Simulation summary

r2SCAN run on Zn3SeS2 in Cc finished: average volume per atom = 20.6 Å³/atom
r²SCAN+rVV10 run on K2ZrTeO6 in Fm-3m finished: average volume per atom = 12.9 Å³/atom
r2SCAN run on AuCu3-type YSn3 finished: average volume per atom = 25.9 Å³/atom
r²SCAN+rVV10 run on SrPt2Cd4 in P42/mnm finished: average volume per atom = 21.5 Å³/atom; vs measured: volume = 21.71 Å³/atom (293 K, diffraction)
r2SCAN run on NdAuGa3 in No. 107 finished: average volume per atom = 19.9 Å³/atom
HSEsol run on HfSnO4 in Cmmm finished: average volume per atom = 12.1 Å³/atom
r2SCAN run on Co2TiGe in No. 216 finished: average volume per atom = 12.9 Å³/atom
r²SCAN+rVV10 run on AgZnGaS3 in No. 4 finished: average volume per atom = 20.6 Å³/atom
r2SCAN run on double perovskite LiLa2NbO6 finished: average volume per atom = 12.9 Å³/atom
r2SCAN run on Ti2TaSn in No. 63 finished: average volume per atom = 17.9 Å³/atom
r2SCAN run on ScCrC2 in No. 59 finished: average volume per atom = 10.3 Å³/atom
r2SCAN run on Ho3CrO6 in No. 148 finished: average volume per atom = 13.2 Å³/atom
vdW-DF3-opt2 run on InSbS4 in P2/m finished: average volume per atom = 22.6 Å³/atom
HSEsol run on zircon-type LuPO4 in No. 141 finished: average volume per atom = 11.3 Å³/atom; vs measured: volume = 11.45 Å³/atom (diffraction)
r2SCAN run on perovskite GdMnO3 finished: average volume per atom = 11.6 Å³/atom; vs measured: volume = 11.59 Å³/atom (diffraction)
r2SCAN run on CuHg2Se3 in No. 9 finished: average volume per atom = 25.9 Å³/atom
r²SCAN+rVV10 run on beta-SrHfS3 finished: average volume per atom = 23.0 Å³/atom
rev-vdW-DF2 run on Au2O(SeO3)2 in No. 32 finished: average volume per atom = 14.8 Å³/atom; vs measured: volume = 14.18 Å³/atom (diffraction)
r²SCAN+rVV10 run on HoZnAsO in No. 166 finished: average volume per atom = 16.9 Å³/atom
r2SCAN run on Sc5CCl8 in No. 12 finished: average volume per atom = 21.0 Å³/atom
r2SCAN run on Y4ZrSi3 in No. 162 finished: average volume per atom = 23.5 Å³/atom
r2SCAN run on Ag2GeO3 in P212121 finished: average volume per atom = 14.3 Å³/atom
r2SCAN run on Suzuki phase Na6CdCl8 finished: average volume per atom = 23.5 Å³/atom
r²SCAN+rVV10 run on Ti4MoTe4 in No. 87, no spin finished: average volume per atom = 21.3 Å³/atom
HSE06+D3 run on K4BeAs2 in No. 166 finished: average volume per atom = 31.9 Å³/atom; vs measured: volume = 34.33 Å³/atom (diffraction)
r²SCAN+rVV10 run on C in No. 71 finished: average volume per atom = 10.2 Å³/atom; vs measured: volume = 10.30 Å³/atom (diffraction)
HSE06 run on ordered In0.25Ga0.75N in No. 121 finished: average volume per atom = 12.3 Å³/atom
r²SCAN+rVV10 run on Li5YS4 in No. 12 finished: average volume per atom = 17.2 Å³/atom
PBEsol run on Zr5CuIn3 in No. 193 finished: average volume per atom = 20.8 Å³/atom
r²SCAN+rVV10 run on CsHgScTe3 in No. 63 finished: average volume per atom = 34.8 Å³/atom
HSEsol run on Hg2ZnS3 in Cmc21 finished: average volume per atom = 22.9 Å³/atom
LDA run on LaGeBi in No. 63 finished: average volume per atom = 26.9 Å³/atom